First-principles data

HSE06@PBE run on AlGaO₃ in #155, neutral vacancy on the O sublattice (site 2 of 2), periodic cell with 40 atoms finished: calculated widest band gap in the vicinity of the Fermi level = 3.633 eV, calculated energy gap between occupied and unoccupied states = 3.633 eV; vs lab value: AlGaO3 (alloy, R-3c): band gap 6.45 eV (film, XPS energy-loss onset)
r²SCAN run on SnO₂ in #152, (10-10) face, thickness t = 10.6 Å finished: conduction band minimum below the vacuum level = 6.29 eV; vs lab value: SnO2 (P42/mnm): electron affinity 4.8 eV
PBEsol run on MgCd2ZnTe4 in Amm2, Bi substituting for Te (next to 2 Cd, 1 Mg and 1 Zn), 1 in 16 finished: ΔE_sub = 2.04 eV
PBEsol run on InBAs2 in P3m1 finished: DOS near E_F (about ±0.2 eV) = 0.178 states/eV per atom, mean Fermi speed = 4.252 10⁵ m/s
PBE run on Nb₂LiNaO₆ in #146 finished: excess enthalpy over a mechanical mixture of R3c LiNbO₃ and R3c NaNbO₃ = 15.40 meV per atom
PBE run on NbTi₄N₅ in #12 finished: lattice parameter a = 10.06 angstrom, unit-cell edge length b = 3.026 angstrom, c-axis length = 7.436 angstrom
PBE run on LiB₂C₄ in #65, substitutional N on the B site, site fraction 1/8 finished: DOS near E_F (about ±0.4 eV) = 0.102 states/eV per atom
PET-MAD-S 1.6+D3(BJ) (machine-learned potential) run on InBPSb in P3m1, (11-20) surface, 7.9 Å film finished: surface energy σ = 0.76 J/m2
SCAN run on ordered Ge₀.₇₅Si₀.₂₅ in #156, (11-20) face, slab thickness 6.0 Å, H-passivated (remark: doubtful: it includes the strain energy of another functional's geometry) finished: surface energy referenced to the bulk and molecular H₂ = 0.290 J/m2
HSEsol run on Ga₂ZnP₂I₂, 2D sheet (remark: doubtful: the step to a band edge, which was taken from another method's bands, may not hold here) finished: calculated energy band gap = 2.68 eV
HSE03 run on Ag₂As₂S₃Te₃ in #8 finished: calculated energy band gap = 0.00 eV
PBEsol run on ordered NiGe₀.₅Si₀.₅ in #4, (100) face, thickness t = 13.8 Å finished: work function Φ = 4.65 eV